Task: estimate the PET-OMat-S (machine-learned potential) result for SrCe3Hg4 [Im-3m].
Answer: polycrystalline shear modulus in the Voigt-Reuss-Hill approximation 16.09 GPa, aggregate Young's modulus Y (VRH) 43.79 GPa, highest Γ-point phonon frequency of the simulation cell 110.9 cm^-1, CeHg–SrHg mixing energy (Pm-3m endmembers as reference) 14.64 meV atom⁻¹, Poisson's ratio from the Hill-averaged bulk and shear moduli 0.361 and isotropic aggregate V_P 2.850 km s⁻¹

Q: What does MACE-MPA-0 (machine-learned potential) give for Ba4Sc4As3P [I4mm]?
A: The polycrystalline shear modulus in the Voigt-Reuss-Hill approximation is 12.54 GPa, the aggregate Young's modulus Y (VRH) is 33.60 GPa, the highest Γ-point phonon frequency of the simulation cell is 247.5 cm^-1, the BaScAs–BaScP mixing energy (P4/nmm endmembers as reference) is -5.310 meV atom⁻¹, the Poisson's ratio from the Hill-averaged bulk and shear moduli is 0.340 and the isotropic aggregate V_P is 3.576 km s⁻¹.

Q: What does PET-OMAD-S (machine-learned potential) give for chalcopyrite AgGaSe2 [I-42d]?
A: The polycrystalline shear modulus in the Voigt-Reuss-Hill approximation is 15.14 GPa, the aggregate Young's modulus Y (VRH) is 41.70 GPa, the stiffness matrix element C11 is 73.37 GPa, the stiffness matrix element C12 is 52.80 GPa, the stiffness matrix element C13 is 48.85 GPa and the stiffness matrix element C33 is 65.51 GPa.
In experiments on AgGaSe2 (I-42d), the C11 is 80.1 GPa (inelastic neutron scattering), the C12 is 51.6 GPa (inelastic neutron scattering), the C13 is 52.6 GPa (inelastic neutron scattering) and the C33 is 70.7 GPa (inelastic neutron scattering).

Task: estimate the PET-MAD-S 1.6 (machine-learned potential) result for Ca4Mg2BiAsSb2 [Pm].
Answer: polycrystalline shear modulus in the Voigt-Reuss-Hill approximation 24.18 GPa, aggregate Young's modulus Y (VRH) 59.90 GPa, Poisson's ratio from the Hill-averaged bulk and shear moduli 0.239, isotropic aggregate V_P 4.072 km s⁻¹, transverse wave speed c_T in a polycrystalline solid 2.385 km s⁻¹ and elastic-constant Debye temperature T_D 257.0 K

Q: What does SevenNet-0 (machine-learned potential) give for Ca2Au [I4/mmm]?
A: The polycrystalline shear modulus in the Voigt-Reuss-Hill approximation is 11.28 GPa, the aggregate Young's modulus Y (VRH) is 29.88 GPa, the stiffness matrix element C11 is 56.92 GPa, the stiffness matrix element C12 is 22.65 GPa, the stiffness matrix element C13 is 19.98 GPa and the stiffness matrix element C33 is 30.29 GPa.

Task: estimate the MACE-MPA-0 (machine-learned potential) result for Rb2AgNbO4 [I-4].
Answer: polycrystalline shear modulus in the Voigt-Reuss-Hill approximation 8.69 GPa, aggregate Young's modulus Y (VRH) 24.11 GPa, stiffness matrix element C11 62.33 GPa, stiffness matrix element C12 25.45 GPa, stiffness matrix element C13 32.63 GPa and stiffness matrix element C33 33.37 GPa

Q: What does PET-MAD-S 1.6 (machine-learned potential) give for Ba2N2Br [C2/c]?
A: The polycrystalline shear modulus in the Voigt-Reuss-Hill approximation is 19.86 GPa, the aggregate Young's modulus Y (VRH) is 50.50 GPa, the Poisson's ratio from the Hill-averaged bulk and shear moduli is 0.271, the isotropic aggregate V_P is 3.549 km s⁻¹, the transverse wave speed c_T in a polycrystalline solid is 1.988 km s⁻¹ and the elastic-constant Debye temperature T_D is 224.5 K.

Q: What does PET-MAD-S 1.6+D3(BJ) (machine-learned potential) give for CdAt2 [R-3m]?
A: The polycrystalline shear modulus in the Voigt-Reuss-Hill approximation is 9.26 GPa, the aggregate Young's modulus Y (VRH) is 23.78 GPa, the stiffness matrix element C11 is 34.74 GPa, the stiffness matrix element C12 is 14.73 GPa, the stiffness matrix element C13 is 10.81 GPa and the stiffness matrix element C33 is 26.04 GPa.

Q: What does SevenNet-0 (machine-learned potential) give for Sn4SSe2Te [P2/m]?
A: The polycrystalline shear modulus in the Voigt-Reuss-Hill approximation is 17.32 GPa, the aggregate Young's modulus Y (VRH) is 45.25 GPa, the Poisson's ratio from the Hill-averaged bulk and shear moduli is 0.306, the isotropic aggregate V_P is 3.278 km s⁻¹, the transverse wave speed c_T in a polycrystalline solid is 1.731 km s⁻¹ and the elastic-constant Debye temperature T_D is 188.7 K.

Q: What does MACE-MPA-0 (machine-learned potential) give for Y6InSnC2 [Fm-3m]?
A: The polycrystalline shear modulus in the Voigt-Reuss-Hill approximation is 61.26 GPa, the aggregate Young's modulus Y (VRH) is 147.2 GPa, the stiffness matrix element C11 is 161.7 GPa, the stiffness matrix element C12 is 42.63 GPa, the stiffness matrix element C44 is 62.45 GPa and the Poisson's ratio from the Hill-averaged bulk and shear moduli is 0.202.

Task: estimate the PET-OMAD-S (machine-learned potential) result for Ta3NbV2C6 [P3m1].
Answer: polycrystalline shear modulus in the Voigt-Reuss-Hill approximation 164.4 GPa, aggregate Young's modulus Y (VRH) 416.2 GPa, stiffness matrix element C11 508.1 GPa, stiffness matrix element C12 174.5 GPa, stiffness matrix element C13 211.0 GPa and stiffness matrix element C33 452.6 GPa

Q: What does PET-OMat-S (machine-learned potential) give for LaYGa2Al2 [P-3m1]?
A: The polycrystalline shear modulus in the Voigt-Reuss-Hill approximation is 38.34 GPa, the aggregate Young's modulus Y (VRH) is 95.05 GPa, the stiffness matrix element C11 is 146.4 GPa, the stiffness matrix element C12 is 30.36 GPa, the stiffness matrix element C13 is 52.29 GPa and the stiffness matrix element C33 is 53.28 GPa.

Q: What does PBEsol give for Ba2In3Sn [Cm]?
A: The polycrystalline shear modulus in the Voigt-Reuss-Hill approximation is 17.71 GPa, the aggregate Young's modulus Y (VRH) is 45.77 GPa, the Poisson's ratio from the Hill-averaged bulk and shear moduli is 0.292, the isotropic aggregate V_P is 3.049 km s⁻¹, the transverse wave speed c_T in a polycrystalline solid is 1.653 km s⁻¹ and the elastic-constant Debye temperature T_D is 173.9 K.

Q: What does PET-OMat-S (machine-learned potential) give for Zr3HfTi2Ge2Si [Amm2]?
A: The polycrystalline shear modulus in the Voigt-Reuss-Hill approximation is 69.07 GPa, the aggregate Young's modulus Y (VRH) is 174.7 GPa, the highest Γ-point phonon frequency of the simulation cell is 422.6 cm^-1, the Zr3Ti3Ge2Si–Zr3Hf3Ge2Si mixing energy (P-62m endmembers as reference) is 5.462 meV atom⁻¹, the Poisson's ratio from the Hill-averaged bulk and shear moduli is 0.265 and the isotropic aggregate V_P is 5.497 km s⁻¹.

Task: estimate the MACE-MPA-0 (machine-learned potential) result for La3SnN [Imm2].
Answer: polycrystalline shear modulus in the Voigt-Reuss-Hill approximation 16.51 GPa, aggregate Young's modulus Y (VRH) 43.60 GPa, Poisson's ratio from the Hill-averaged bulk and shear moduli 0.320, isotropic aggregate V_P 3.117 km s⁻¹, transverse wave speed c_T in a polycrystalline solid 1.604 km s⁻¹ and elastic-constant Debye temperature T_D 175.2 K

Task: estimate the MACE-MPA-0 (machine-learned potential) result for Ca2Co3Pt [R-3m].
Answer: polycrystalline shear modulus in the Voigt-Reuss-Hill approximation 39.60 GPa, aggregate Young's modulus Y (VRH) 104.1 GPa, stiffness matrix element C11 151.5 GPa, stiffness matrix element C12 70.70 GPa, stiffness matrix element C13 64.56 GPa and stiffness matrix element C33 138.2 GPa